Calculated properties

crystal; symmetry; case; method; remark; result; experiment
InPd; R-3m; -; PBEsol; -; "D(E) averaged from about 0.2 eV below to about 0.2 eV above EF 0.371 states/eV per atom; Fermi-surface average of vF 8.484 10⁵ m/s; direction-averaged Drude plasma frequency 6.998 eV; in-plane Drude plasma frequency 6.224 eV; unscreened plasma frequency along c 8.335 eV; orientation-averaged ρλ product 10.36 10⁻¹⁶ Ω m²"; -
Ta3Nb4; I4/mmm; -; r2SCAN; -; lowest zone-center optical phonon frequency (negative if imaginary) 37.10 cm-1; -
Pd4Mo; R-3m; +1.5% biaxial strain in the (0001) plane; SevenNet-0 (machine-learned potential); -; lowest zone-center optical phonon frequency (negative if imaginary) 53.15 cm-1; -
TaNb3Ni2; Amm2; -2.4% biaxial strain in the (100) plane; PET-MAD-S 1.6 (machine-learned potential); -; average volume per atom 15.4 A^3/atom; -
Ti6TeSe3; Amm2; -; SCAN; -; D(E) averaged from about 0.2 eV below to about 0.2 eV above EF 0.455 states/eV per atom; -
Ga3Mg5Sr2; Amm2; -; HSE06; doubtful: the cell and its end members may not have kept one structure; mixing energy relative to SrGa4 and SrMg4 in the I4/mmm structure -95.78 meV/atom; -
Zr2Si; I4/mcm; -; PBEsol; -; average volume per atom 18.8 A^3/atom; volume = 19.39 Å³/atom (diffraction)
Zn8Mg; I4/mmm; -; PET-OMat-S (machine-learned potential); -; average volume per atom 15.7 A^3/atom; -